Calculations on ZnCd2Se2Te [P3m1] with r2SCAN meta-GGA yield a calculated min. direct gap of 1.025 eV.
With HSE06@PBE, we obtain for PtGeSe [Pca21] a calculated min. direct gap of 1.431 eV.
With DFT-LDA, we obtain for the (010) surface of ordered AlP0.25As0.75 [Cm] (4.0 Å film) a calculated min. direct gap of 2.154 eV.
Calculations on Ga2TeSe [P63mc] with r2SCAN+D3(BJ) yield a calculated min. direct gap of 0.921 eV. As measured, GaTe0.5Se0.5 (alloy, monoclinic, C2/m) has a band gap of 1.8 eV (nanostructure, photoluminescence).